With PBE+D3, we obtain for normal spinel zinc ferrite a bulk modulus of 160 GPa. As measured, it has a bulk modulus of 178 GPa (spinel, powder, 298 K, isothermal, 3rd-order Birch-Murnaghan fit, K' free, high-pressure X-ray diffraction).
With PET-MAD, harmonic, on a structure that the potential relaxed and DFT didn't, we obtain for rhombohedral tetracesium lead hexabromide (remark: without LO-TO splitting) a highest zone-center phonon of 126 cm⁻¹. As measured, Cs4PbBr6 (R-3c) has a highest zone-centre phonon of 126 cm⁻¹ (film, Raman spectroscopy).